We ran PBEsol on Mn2GaP3 [P-6m2, hexagonal] (at 9 GPa) and found that its lattice parameter a is 3.560 angstrom, its c lattice constant is 7.018 angstrom, its volumetric mass density is 5.876 g/cm^3, its avg. NN distance rNN is 2.237 angstrom and its mean distance between the gallium site and the 8 closest atoms is 2.520 angstrom.
We ran PBE+D3(BJ) on WPtS4 [P-6m2, hexagonal] and found that its lattice parameter a is 3.245 angstrom, its c lattice constant is 11.87 angstrom, its volumetric mass density is 7.775 g/cm^3, its avg. NN distance rNN is 2.421 angstrom, its minimum distance from W to its nearest neighbors is 2.428 angstrom and its maximum distance from W to its first-shell neighbors is 2.428 angstrom.
We ran PBE on AgScSe2 [I41/amd] (+1% uniaxial strain along [110]) and found that its lattice parameter a is 5.496 angstrom, its c lattice constant is 12.03 angstrom, its volumetric mass density is 5.682 g/cm^3, its avg. NN distance rNN is 2.717 angstrom, its minimum distance from Sc to its nearest neighbors is 2.701 angstrom and its maximum distance from Sc to its first-shell neighbors is 2.765 angstrom. In the lab, unstrained AgScSe2 (orthorhombic, AgErSe2 type, P212121) shows a density of 5.33 g/cm³ (X-ray density).
We ran PBE on ordered Sn0.75Si0.25O2 [R-3, rhombohedral] and found that its lattice parameter a is 6.977 angstrom, its c lattice constant is 8.916 angstrom, its volumetric mass density is 6.789 g/cm^3, its avg. NN distance rNN is 1.922 angstrom, its minimum distance from Si to its nearest neighbors is 1.849 angstrom and its maximum distance from Si to its first-shell neighbors is 1.849 angstrom.
When ordered ZnS0.2Se0.8 [R3m, rhombohedral] ((0001) plane strained biaxially by -0.5%) is calculated with PBEsol, the lattice parameter a is 3.922 angstrom, the c lattice constant is 48.45 angstrom, the volumetric mass density is 5.209 g/cm^3, the avg. NN distance rNN is 2.393 angstrom, the minimum distance from S to its nearest neighbors is 2.317 angstrom and the maximum distance from S to its first-shell neighbors is 2.367 angstrom.
We ran rev-vdW-DF2 on PbGe2SnTe5 [P3m1, trigonal] (at 1 GPa) and found that its lattice parameter a is 4.237 angstrom, its volumetric mass density is 6.970 g/cm^3, its avg. NN distance rNN is 2.946 angstrom, its minimum distance from Te to its nearest neighbors is 2.869 angstrom, its maximum distance from Te to its first-shell neighbors is 3.120 angstrom and its relative volume change is -2.662 %.
When cubic perovskite SrTaO3 [Pm-3m] is calculated with PBEsol, the lattice parameter a is 4.023 angstrom, the volumetric mass density is 8.075 g/cm^3 and the avg. NN distance rNN is 2.178 angstrom. When SrTaO3 (Pm-3m) is measured, a = 4.05 Å (film, 74 nm, FFT of cross-sectional TEM image).
We ran PBEsol on RhNiAl2 [P4/mmm, tetragonal] ((001) plane strained biaxially by -3.6%) and found that its lattice parameter a is 2.825 angstrom, its c lattice constant is 6.144 angstrom, its volumetric mass density is 7.301 g/cm^3, its avg. NN distance rNN is 2.503 angstrom, its minimum distance from Al to its nearest neighbors is 2.485 angstrom and its maximum distance from Al to its first-shell neighbors is 3.187 angstrom.